Simulation summary

monoclinic C<sub>12</sub>H<sub>16</sub>CdN<sub>2</sub>S<sub>8</sub> (space group C2/m, #12); rVV10 (remark: without LO-TO splitting); highest phonon wavenumber at q = 0 (without LO–TO splitting) 3123 cm-1
tetragonal AuMn<sub>3</sub>N (space group P-4m2, #115); DFT-PBEsol (remark: doubtful: the average over energy may be far from the value at the Fermi level itself, and can even change the other way); electronic density of states near the Fermi level (within about 0.4 eV) 0.906 states/eV per atom
cubic F<sub>6</sub>PtSr (space group Fm-3m, #225), +3% biaxial strain in the (001) plane; DFT (r2SCAN) (remark: doubtful); conduction-band effective mass 1.88 m0
chalcopyrite MgN<sub>2</sub>Si, -2.4% biaxial strain in the (001) plane; HSE06@PBE; computed lowest direct bandgap 5.097 eV [measured: MgN2Si (Pna21): smallest direct gap 6.35 eV (film, optical transmittance)]
monoclinic AgNi<sub>3</sub>Pt<sub>2</sub> (space group Cm, #8), on the lattice of Ru3Pt2Ag; DFT (r2SCAN); net spin moment 0.5 Bohr magnetons per atom
hexagonal Co<sub>2</sub>Ga<sub>3</sub>Zr<sub>3</sub> (space group P-62m, #189), +6.75% shear strain between [1-100] and [0001]; hybrid DFT (HSE06); electronic density of states near the Fermi level (within about 0.2 eV) 0.269 states/eV per atom
CaLa2MnO6 (space group R-3); DFT-PBEsol; computed VBM–CBM gap 1.8 eV
LaAu5 (space group P6/mmm); PET-OMat-S (machine-learned potential); formation enthalpy -0.5 eV atom⁻¹
triclinic Cd<sub>2</sub>NiC<sub>10</sub>N<sub>4</sub>O<sub>8</sub>H<sub>14</sub>Cl<sub>4</sub> (space group P-1, #2); DFT-PBEsol (remark: without LO-TO splitting); highest phonon wavenumber at q = 0 (without LO–TO splitting) 3299 cm-1
monoclinic Hf<sub>2</sub>K<sub>2</sub>O<sub>5</sub> (space group C2/m, #12); DFT (LDA) (remark: doubtful: it includes the strain energy of another functional's geometry); formation enthalpy -3.1 eV atom⁻¹
Na2ThP2 (space group P-3m1); PBEsol+SOC; volume 24 Å³/atom
tetragonal Cu<sub>5</sub>GaZn<sub>2</sub> (space group I4/mmm, #139), +2.4% uniaxial strain along [110]; vdW-DF; electronic density of states near the Fermi level (within about 0.2 eV) 0.266 states/eV per atom
rhombohedral AlPdSn (space group R3m, #160), on the lattice of PdInSn; DFT (r2SCAN); electronic density of states near the Fermi level (within about 0.2 eV) 0.462 states/eV per atom; avg. Fermi velocity v<sub>F</sub> 7.122 10⁵ m/s
MgZn2O3 (space group P-3m1); HSEsol; computed lowest direct bandgap 3.254 eV [measured: MgZn2O3 (alloy, P63mc): band gap 3.99 eV (film, optical transmission)]
rhombohedral Ir<sub>3</sub>MnO<sub>8</sub> (space group R-3m, #166); MS-B86bl; electronic density of states near the Fermi level (within about 0.4 eV) 0.648 states/eV per atom; spin polarisation near the Fermi level 4.49 %; maximum spin magnetic moment on a single atom 3.022 μB
hexagonal CrMo<sub>2</sub>N (space group P6<sub>3</sub>/mmc, #194); DFT (r2SCAN); electronic density of states near the Fermi level (within about 0.2 eV) 0.619 states/eV per atom; spin polarisation near the Fermi level 30.15 %; maximum spin magnetic moment on a single atom 2.765 μB
tetragonal Al<sub>5</sub>Mn<sub>4</sub>Ni (space group P4/mmm, #123); DFT (r2SCAN); electronic density of states near the Fermi level (within about 0.2 eV) 0.448 states/eV per atom; spin polarisation near the Fermi level -24.91 %; maximum spin magnetic moment on a single atom 2.636 μB
tetragonal Fe<sub>2</sub>Ge<sub>2</sub>Zr (space group I4/mmm, #139); PET-OMat-S (machine-learned potential) (remark: without LO-TO splitting); highest phonon wavenumber at q = 0 (without LO–TO splitting) 339 cm-1
triclinic C<sub>4</sub>H<sub>5</sub>N<sub>3</sub>Se (space group P-1, #2), on the lattice of C4H5N3S; HSE03+SOC; conduction-band effective mass 1.82 m0
monoclinic C<sub>3</sub>GeSi<sub>4</sub> (space group Pm, #6); DFT (r2SCAN); computed VBM–CBM gap 0.0 eV
Ca4TeSF4 (space group Cmmm), +2.4% uniaxial strain along [010]; HSE06+BSE; median optical excitation energy 5.567 eV
rhombohedral CaF<sub>6</sub>Ni (space group R-3, #148), +1.2% biaxial strain in the (11-20) plane; DFT-PBEsol; computed VBM–CBM gap 1.5 eV
tetragonal Al<sub>3</sub>Co<sub>2</sub>Ni<sub>3</sub> (space group P4/mmm, #123); DFT (r2SCAN); electronic density of states near the Fermi level (within about 0.2 eV) 0.873 states/eV per atom
monoclinic Cu<sub>2</sub>HgSSnTe<sub>3</sub> (space group Cm, #8), +1% uniaxial strain along [010]; PET-OMAD-S (machine-learned potential); volume 27 Å³/atom
NiAs-type AlP (space group P6<sub>3</sub>/mmc, #194), -2.25% biaxial strain in the (11-20) plane, other dimensions held; DFT-PBEsol; electronic density of states near the Fermi level (within about 0.2 eV) 0.153 states/eV per atom; avg. Fermi velocity v<sub>F</sub> 6.206 10⁵ m/s; E<sub>strain</sub> 14.03 meV/atom; mean in-plane stress (negative in compression) -6.471 GPa
orthorhombic SeTeZr (space group I2<sub>1</sub>2<sub>1</sub>2<sub>1</sub>, #24); evGW0@r2SCAN; computed VBM–CBM gap 2.3 eV
orthorhombic Ba<sub>3</sub>Ge<sub>2</sub>Pb<sub>2</sub> (space group Immm, #71); PET-OMat-S (machine-learned potential); lowest zone-center optical phonon frequency (negative if imaginary) 20.32 cm-1
In2AlGa2P4As (space group Cm), +1.2% uniaxial strain along [100]; vdW-DF2; computed VBM–CBM gap 0.8 eV
trigonal Ba<sub>2</sub>BrH<sub>3</sub> (space group P-3m1, #164); DFT (r2SCAN) (remark: doubtful); orientationally averaged effective hole mass (harmonic average) 0.428 m0
WSBr4 (space group P-1), at 2 GPa; HSE06+D3; computed VBM–CBM gap 2.1 eV
zinc blende MgSe; HSE06+BSE; reflectance at 589 nm 17.63 %; refractive index at a wavelength of 589 nm 2.448 [measured: MgSe (phase not stated): refractive index 2.42 (at 589 nm)]
monoclinic ordered Mg<sub>2</sub>TeI<sub>1.5</sub>Br<sub>0.5</sub> (space group Cm, #8); r2SCAN+D3(BJ); orientationally averaged effective hole mass (harmonic average) 0.500 m0; Voigt–Reuss–Hill shear modulus 13.45 GPa; Young's modulus (Voigt–Reuss–Hill average) 33.67 GPa; Poisson's ratio (Voigt–Reuss–Hill average) 0.252